DFT results

At the PET-MAD-S 1.6 (machine-learned potential) level, InAlSb2 (P3m1) shows a V/N of 32.1 Å³ per atom.

According to optB88-vdW, trigonal LiCuIBr (P3m1) has a calculated minimum direct band gap of 1.417 eV.

According to PW91, hexagonal Pt-Au-Zn compound Pt6Au5Zn (P-6m2) (+0.8% biaxial strain in the (10-10) plane) has a D(E) averaged from about 0.4 eV below to about 0.4 eV above EF of 0.514 states/eV per atom.

At the DFT-PBEsol level, rhombohedral copper bismuth telluride CuBiTe2 (R-3m) (at 3 GPa) shows a V/N of 24.6 Å³ per atom.

At the rev-vdW-DF2 level, orthorhombic molybdenum tin selenide Mo3SnSe8 (Pmm2) shows a D(E) averaged from about 0.4 eV below to about 0.4 eV above EF of 0.271 states/eV per atom.

At the DFT-PBE level, VW (Cmmm) (-1% biaxial strain in the (001) plane) shows a V/N of 14.6 Å³ per atom.

According to HSE06@PBE, monoclinic beryllium mercury zinc telluride BeHgZn2Te4 (C2) (+0.8% biaxial strain in the (001) plane) has a calculated band gap Eg of 1.74 eV.

According to DFT-PBE, orthorhombic manganese phosphide (Pnma) (+1.5% uniaxial strain along [010]) has a distance from P to its farthest first-shell neighbor of 2.645 Å and a mean transverse normal strain of -0.320 %.

According to MACE-MPA-0 (machine-learned potential), orthorhombic W-Mo-Al compound WMo2Al (Ama2) (+2.4% uniaxial strain along [001]) has an E(ε) − E(0) of 7.496 meV/atom and an applied uniaxial stress (σ > 0 for tension) of 6.350 GPa.

According to DFT-PBEsol, Al2SbAs (P-4m2) has an average electron effective mass of 0.12 m_0.

At the DFT-r2SCAN level, BaSrTi2O6 (P4/mmm) shows a V/N of 12.4 Å³ per atom.

At the DFT-PBE level, an atomically thin sheet of bismuth telluride (-1% biaxial strain in its plane) shows a CBM depth below vacuum of 4.36 eV.

At the PBE+D3(BJ) level, SiO2 (I-42d) (at 8 GPa) shows a V/N of 11.5 Å³ per atom. In the lab, SiO2 (P3221) at ambient pressure shows a volume of 12.56 Å³/atom (diffraction).

At the DFT-PBE level, RbSbF6 (R-3) (remark: without LO-TO splitting) shows a top zone-centre optical mode of 569 1/cm.

According to DFT-PBEsol, rhombohedral germanium monosulfide (R3m) has a lowest ω_opt(Γ) (< 0 if imaginary) of 94.46 1/cm.

According to SCAN, orthorhombic Si3GeSn2 (Imm2) (-0.8% uniaxial strain along [001]) has a V/N of 24.8 Å³ per atom.